HSE06 run on ordered Sc0.5Al0.5N in C2/m, (0 1 0) slab, film 7.6 angstroms in thickness finished: theoretical band gap Eg = 1.78 eV
RPBE run on Ta3Si3C5 in Cm finished: theoretical band gap Eg = 0.00 eV
HSE06 run on boron nitride in P-6m2, free-standing 2D crystal, 2-layer slab finished: theoretical band gap Eg = 5.71 eV; vs measured: BN (P-6m2): optical gap = 5.83 eV (film, 1 layer, UV-vis absorption)
PBE run on ordered Al0.25In0.75P in P-43m finished: theoretical band gap Eg = 1.09 eV; vs measured: Al0.25In0.75P (alloy, P63mc): band gap = 2.05 eV (nanostructure, 300 K, cathodoluminescence)
PBEsol run on Ga3As2Sb in Imm2, (0 1 0) slab, film 12.4 angstroms in thickness finished: theoretical band gap Eg = 0.50 eV
HSE06@PBE run on hafnium germanate in Cmmm, (0 1 0) slab, film 10.0 angstroms in thickness finished: theoretical band gap Eg = 2.55 eV
LDA run on cesium hafnium chloride in Fm-3m finished: theoretical band gap Eg = 3.98 eV; vs measured: optical gap = 5.6 eV (powder, photoluminescence excitation maximum of the intrinsic 375 nm emission)
LDA run on Sn3GeS4Se4 in P3m1 finished: theoretical band gap Eg = 0.35 eV
WC run on BaLa2HfO6 in P21/c, (001) surface, 13.1 Å film finished: theoretical band gap Eg = 3.25 eV
r2SCAN run on B2 AlPd finished: theoretical band gap Eg = 0.00 eV
PBEsol run on Cd2PCl, thin film exposing the (11-20) face, thickness t ≈ 9 Å (ordered-cell indices), As substitution at the outermost P sites finished: theoretical band gap Eg = 0.83 eV
HSEsol run on GeBi2Te4 in R-3m, free-standing 2D crystal, 2-layer slab finished: theoretical band gap Eg = 0.95 eV; vs measured: bulk GeBi2Te4 (R-3m): band gap = 0.2 eV (0 K)